| crystal | symmetry | system | functional | volume [Å³ per atom] | expt. |
|---|---|---|---|---|---|
| InNi3Sn3 | Cm | - | PET-OMat-S (machine-learned potential) | 18.1 | - |
| ordered Mg0.5Cd0.5GeO2 | Pmm2 | - | MACE-MPA-0 (machine-learned potential) | 15.5 | - |
| C8H24N6NiO4 | P-1 | - | rVV10 | 8.0 | volume 8.43 Å³/atom (296 K, diffraction) |
| NiMnSeS | Pmm2 | under uniaxial strain of +1% in the [010] direction | r²SCAN+rVV10 | 17.2 | - |
| ordered Sr2Ir2GaSi0.5Ge0.5 | I4mm | - | r²SCAN | 23.2 | - |
| InTi4CN2 | P-6m2 | - | r²SCAN | 12.2 | - |
| C5H5NTe3 | P-1 | +2.4% biaxial strain in the (001) plane | r²SCAN+D3(BJ) | 15.3 | - |
| Ru5CoNi2 | I4/mmm | at 4 GPa | PBEsol | 12.1 | - |
| CuCsAs | C2/m | (100) plane strained biaxially by -1% | PBEsol | 29.6 | - |
| PdNb2Te6 | C2/m | -3% uniaxial strain along [010] | rVV10 | 27.8 | - |
| Al5Cu3 | C2/m | 16 GPa | SevenNet-0 (machine-learned potential) | 12.7 | - |
| PbCuSc | P-62m | (10-10) plane strained biaxially by -0.8% | r²SCAN | 19.8 | - |